Au2Ge4Y3 (space group C2/m)
functional: HSE06
calculated band gap: 0.00 eV

MgPtSc (space group Pnma), (001) face, 8.3 Å film
functional: HISS
calculated band gap: 0.00 eV

SrTiO3 (strontium titanium trioxide) (space group R-3), (10-11) face, 4.4 Å film
functional: HSE06
calculated band gap: 4.73 eV
measured: bulk SrTiO3 (Pm-3m): band gap 3.22 eV (ellipsometry)

LaCuO3 (space group Ama2)
functional: HSE06
calculated band gap: 2.48 eV